Formula & Space group & System & Method & Remark & Result & expt. \\
\hline
Ti3Zn & Pm-3n & - & r2SCAN & - & density 5.436 g/cm³; average nearest-neighbour interatomic distance 2.592 Å; a 5.035 Å; average distance from the Zn site to its 12 nearest neighbors 2.815 Å & - \\
S3Zr & P2_1/m & under uniaxial strain of +2% in the [100] direction & HSE06+D3 & - & a 5.226 Å; b-axis length 3.612 Å; lattice parameter c 9.130 Å; density 3.638 g/cm³; average nearest-neighbour interatomic distance 2.319 Å; distance from zirconium to the closest atom in its first coordination shell 2.590 Å & S3Zr (P21/m): a = 5.134, b = 3.636, c = 9.003 Å (powder XRD, on the paper's own axes); unstrained S3Zr (monoclinic, P21/m): density = 3.66 g/cm³ (298 K) \\
Ge4SiSn3 & Cm & - & r2SCAN & without LO-TO splitting & ω_max(Γ) 344 1/cm & - \\
Rb2CdF2I2 & I4/mmm & - & B3LYP+SOC & doubtful: it relaxed to a cell whose proportions differ from the given one's by over 8%; without LO-TO splitting & ω_max(Γ) 202 1/cm & - \\
ZnCd3Te4 & P3m1 & - & PET-OMAD-S+D3(BJ) (machine-learned potential) & - & C44 12.57 GPa; ν_VRH 0.359; longitudinal sound velocity v_l (polycrystalline) 3.295 km/s; aggregate shear-wave velocity V_S 1.544 km/s; elastic-constant Debye temperature T_D 164.0 K & - \\
Nb2WC2 & R3m & - & PBEsol & - & ab-plane ρ × λ 9.233 10⁻¹⁶ Ω m²; (ρλ)_c 7.064 10⁻¹⁶ Ω m²; ν_VRH 0.279; longitudinal sound velocity v_l (polycrystalline) 6.803 km/s; aggregate shear-wave velocity V_S 3.766 km/s; elastic-constant Debye temperature T_D 542.4 K & - \\
Heusler NbCo2Al & Fm-3m & +0.8% biaxial strain in the (001) plane & MACE-MPA-0 (machine-learned potential) & - & V/N 13 Å3/atom & - \\
MgSe3Te2Zn4 & P1 & - & HLE16 & - & calculated VBM–CBM gap 2.4 eV & - \\
AgHg2InSe4 & I-42m & -2% equibiaxial strain in (001) & HISS & - & calculated direct gap E_g,dir 0.777 eV; strain energy 3.839 meV atom⁻¹; mean biaxial stress (tension positive) -1.128 GPa & - \\
CoGaMnW & I4/mmm & - & r2SCAN & - & mean density of states in a window of roughly ±0.4 eV centred on E_F 0.724 states/eV per atom; polycrystalline shear modulus in the Voigt-Reuss-Hill approximation 97.64 GPa; Young's modulus (Voigt–Reuss–Hill average) 258.5 GPa; largest normal-mode wavenumber at the simulation cell's Brillouin-zone center 292.2 1/cm; ν_VRH 0.324; longitudinal sound velocity v_l (polycrystalline) 5.522 km/s & - \\
F6KRh & R-3 & at 15 GPa & WC & - & mean density of states in a window of roughly ±0.2 eV centred on E_F 0.648 states/eV per atom; degree of spin polarisation around E_F -99.44 %; maximum local spin moment 1.148 Bohr magnetons & - \\
LaAg5 & F-43m & - & PET-OMat-S (machine-learned potential) & - & V/N 21 Å3/atom & - \\
Zn3CdSSe2Te & P1 & -0.8% uniaxial strain along [001] & PET-MAD-S 1.6 (machine-learned potential) & - & V/N 25 Å3/atom & - \\
Cu2In2YZr & P-6m2 & - & PET-MAD-S 1.6 (machine-learned potential) & - & V/N 20 Å3/atom & - \\
Mo3O12W & Cm & -1.2% equibiaxial strain in (001) & PBEsol & - & strain energy 2.355 meV atom⁻¹; mean biaxial stress (tension positive) -2.374 GPa & - \\
RhY3Zn2 & P4/mmm & - & r2SCAN & - & (ρλ)_c 20.36 10⁻¹⁶ Ω m² & - \\
SrMg4Sc & F-43m & - & PBEsol & - & formation energy from the elements 0.0 eV/atom & - \\
Co2FeGa2In2 & Fmmm & - & r2SCAN & doubtful & net magnetization 0.0 Bohr magnetons per atom & - \\
Ca2C3 & Pnnm & - & vdW-DF3-opt1 & - & formation energy from the elements -0.2 eV/atom & - \\
Cd5S4Se & R3m & at 6 GPa & HSE06 & - & a 4.077 Å; lattice parameter c 50.01 Å; density 5.324 g/cm³; average nearest-neighbour interatomic distance 2.487 Å; distance from sulfur to the closest atom in its first coordination shell 2.471 Å; maximum first-shell bond length around sulfur 2.485 Å & - \\
AlPt2SrZn & I-4m2 & - & PBEsol & - & mean density of states in a window of roughly ±0.2 eV centred on E_F 0.407 states/eV per atom; polycrystalline shear modulus in the Voigt-Reuss-Hill approximation 25.73 GPa; Young's modulus (Voigt–Reuss–Hill average) 71.22 GPa; C11 125.0 GPa; C12 74.48 GPa; C13 98.16 GPa & - \\
Cu2HfNbSi4 & P4mm & in the unit cell of TiNbCu2Si4 & PBEsol & - & intrinsic resistivity at 300 K 19 μΩ cm & - \\
La2NiSb2Zn & P-6m2 & - & r2SCAN & - & formation energy from the elements -0.9 eV/atom & - \\
BeHPSr & P3m1 & in the unit cell of CaBePH & r2SCAN & without LO-TO splitting & ω_max(Γ) 1540 1/cm & - \\